Computed values

Ag2CdGeS3Se in Cm by r2SCAN => bulk modulus 57 GPa
tetragonal TaCuGa2 in P4/mmm, #123 by PET-OMat-S (machine-learned potential) => shear modulus (Hill average) 71.15 GPa, Young's modulus (Hill average) 181.6 GPa, elastic constant C11 215.1 GPa, elastic constant C12 96.53 GPa, elastic constant C13 89.76 GPa, elastic constant C33 236.3 GPa
triclinic C14H20MnN2O10 in P-1, #2 by vdW-DF2 => volume 9.4 Å³ per atom; vs experiment: volume = 9.37 Å³/atom (295 K, diffraction)
tetragonal BaPtPb3 in I4mm, #107 by PET-OMat-S (machine-learned potential) => lowest optical phonon at the zone centre (negative if imaginary) 34.10 cm⁻¹